Computed values

Compound	Space group	System	experimental value	Functional	Remark	Highest zone-center phonon frequency [cm⁻¹]
intermetallic WNi2	I4/mmm, no. 139	-	-	PET-OMat-S (machine-learned potential)	without LO-TO splitting	261
intermetallic BaIn2	P4/nmm, no. 129	-	-	PBE+D3	without LO-TO splitting	125
CdGeAs4P2	P-6m2, no. 187	-	-	MACE-MPA-0 (machine-learned potential)	without LO-TO splitting	234
Cd3SSe2	I-4m2, no. 119	-	-	PET-OMat-S (machine-learned potential)	without LO-TO splitting	242
Hg5S2Se2Te	Imm2	-	-	SevenNet-l3i5 (machine-learned potential)	without LO-TO splitting	232
SrAgNiAs2 (strontium silver nickel arsenide)	I-4m2, no. 119	ε_biax = +2% in the (001) plane	-	PBEsol	without LO-TO splitting	217
Al3P2As	I-4m2, no. 119	-	-	PBE	without LO-TO splitting	430
MoWS2Se2	P-6m2, no. 187	+2% uniaxial deformation along [1-100]	-	PBE+D3(BJ)	without LO-TO splitting	420
PtCoNi2B2	Fmm2	-	-	PET-OMat-S (machine-learned potential)	without LO-TO splitting	501
hexagonal La2O3	P-3m1	-2% uniaxial strain along [0001]	unstrained La2O3 (P-3m1): highest zone-centre phonon 408 cm⁻¹ (single crystal, Raman spectroscopy)	PBE	without LO-TO splitting	432
ZrSiO4	F-43m, no. 216	-	ZrSiO4 (zircon, tetragonal, I41/amd): highest zone-centre phonon 1008 cm⁻¹ (Raman spectroscopy)	PBE	without LO-TO splitting	1034
dhcp Al	-	-	-	PBEsol	without LO-TO splitting	317